Mn4Pt3Si [C2]
functional: PBE
mean atomic volume: 14.8 Å^3/atom

rock-salt SrTe, +0.8% biaxial strain in the (001) plane
functional: PBE
theoretical band gap: 2.13 eV
lab value: unstrained SrTe (Fm-3m): smallest direct gap 3.6 eV (optical spectroscopy)

Fe2Re [P63/mmc]
functional: SevenNet-l3i5 (machine-learned potential)
mean atomic volume: 11.8 Å^3/atom

monoclinic HfO2 [P21/c]
functional: PBEsol
remark: doubtful: it includes the strain energy of another functional's geometry
formation energy per atom: -3.67 eV atom⁻¹
lab value: formation enthalpy -1145 kJ/mol, or -3.955 eV/atom (298 K, Barin thermochemical tables)

TaW2ReS8 [P2/m]
functional: LDA
electronic DOS in a window of about ±0.4 eV centered on the Fermi energy: 0.517 states/eV per atom

InGa4P5 [Imm2], +4.5% uniaxial strain along [100], other dimensions held
functional: WC
mh* (harmonic average over directions): 0.164 mₑ

BeCl2 [P-3m1]
functional: LDA (VWN)
theoretical band gap: 5.62 eV

Nb4AlC3 [P63/mmc], +1.5% uniaxial strain along [1-100], other dimensions held
functional: PET-OMat-S (machine-learned potential)
strain energy Es: 3.493 meV atom⁻¹
uniaxial stress (tension positive): 5.586 GPa

Y2ScGaN4 [R-3m], on the lattice of Y2ScInN4
functional: MACE-MPA-0 (machine-learned potential)
lowest zone-center optical phonon frequency (negative if imaginary): -29.55 cm^-1

GaAlAsSb [R3m], +1% biaxial strain in the (10-10) plane
functional: PBE
strain energy Es: 1.882 meV atom⁻¹
average in-plane stress (tensile positive): 1.117 GPa

NiPd [R-3m]
functional: PBE
net spin moment: 0.50 μB per atom

ScAlO3 [I4/mcm]
functional: rigid-ion Morse (force field)
mean atomic volume: 9.9 Å^3/atom
lab value: ScAlO3 (Pnma): volume 9.30 Å³/atom (diffraction)

BeMg3O4 [I-42m]
functional: PET-OMat-S (machine-learned potential)
mean atomic volume: 10.8 Å^3/atom

CsSnF3 [Pm-3m]
functional: PET-OMat-S+D3(BJ) (machine-learned potential)
lowest zone-center optical phonon frequency (negative if imaginary): -162.5 cm^-1

HoCrTeO6 [P-31c]
functional: PBE+U
cell length a: 5.181 Å
c-axis lattice parameter: 9.746 Å

InSc2N3 [P3m1]
functional: PET-OMAD-S (machine-learned potential)
formation energy per atom: -1.16 eV atom⁻¹